{"compound": "LaZnAl2", "space_group": "Pnma", "method": "r²SCAN", "volume [Å3/atom]": 22.3}
{"compound": "CsPb2InCl8", "space_group": "P-1", "method": "r2SCAN+rVV10", "volume [Å3/atom]": 28.5}
{"compound": "GeOSe", "space_group": "I2_12_12_1", "method": "r²SCAN", "volume [Å3/atom]": 22.3}
{"compound": "Hf4ON", "space_group": "I41md", "method": "r²SCAN", "volume [Å3/atom]": 15.4}
{"compound": "La2Ni4IrSb3", "space_group": "P-4m2", "method": "r²SCAN", "volume [Å3/atom]": 19.3}
{"compound": "LaCu2AlSn", "space_group": "P4/nmm", "method": "r²SCAN", "volume [Å3/atom]": 20.0}
{"compound": "Y4PdGe3", "space_group": "Pmm2", "method": "r²SCAN", "volume [Å3/atom]": 22.9}
{"compound": "SrPbMnBr6", "space_group": "P-31c", "method": "r2SCAN+U+rVV10", "volume [Å3/atom]": 32.9}
{"compound": "Fr2Li3Br5", "space_group": "C2/m", "method": "r2SCAN+rVV10", "volume [Å3/atom]": 31.4}
{"compound": "CsCdCo2Br8", "space_group": "R-3", "method": "r2SCAN+U+rVV10", "volume [Å3/atom]": 30.4}
{"compound": "RbHgCl2F", "space_group": "P2_1/m", "method": "r2SCAN+rVV10", "volume [Å3/atom]": 24.7}
{"compound": "La2ScIn", "space_group": "P21/m", "method": "r²SCAN", "volume [Å3/atom]": 30.8}
{"compound": "Ti4SnC2", "space_group": "R-3m", "method": "r²SCAN", "volume [Å3/atom]": 14.3}
{"compound": "AgHgSI", "space_group": "P2_12_12_1", "method": "r2SCAN+rVV10", "volume [Å3/atom]": 28.8, "experiment": "AgHgSI (Pmma): volume 29.06 Å³/atom (diffraction)"}
{"compound": "BaGaAs2", "space_group": "C2/c", "method": "r2SCAN+rVV10", "volume [Å3/atom]": 27.6}
{"compound": "SrCu2Ga", "space_group": "Pmmn", "method": "r²SCAN", "volume [Å3/atom]": 20.6, "experiment": "SrCu2Ga (R-3m): volume 20.96 Å³/atom (diffraction)"}
{"compound": "Ca2Au2Sn3", "space_group": "C2/m", "method": "r²SCAN", "volume [Å3/atom]": 24.8}
{"compound": "HgBeO2", "space_group": "I-42d", "method": "r²SCAN", "volume [Å3/atom]": 10.8}
{"compound": "Rh2GeSb", "space_group": "P2_1/m", "method": "r²SCAN", "volume [Å3/atom]": 17.0}
{"compound": "La2Zn2Ge3", "space_group": "Cmcm", "method": "r²SCAN", "volume [Å3/atom]": 21.8}
{"compound": "Ti2TeS6", "space_group": "C2/m", "method": "r2SCAN+rVV10", "volume [Å3/atom]": 21.6}
{"compound": "Sr3Pd8Au", "space_group": "R-3m", "method": "r²SCAN", "volume [Å3/atom]": 19.6}
{"compound": "MgCr2O(PO4)2", "space_group": "Pnma", "method": "r2SCAN+U", "volume [Å3/atom]": 11.0}
{"compound": "Fe3OF5", "space_group": "P2_1", "method": "r2SCAN+U", "volume [Å3/atom]": 11.8}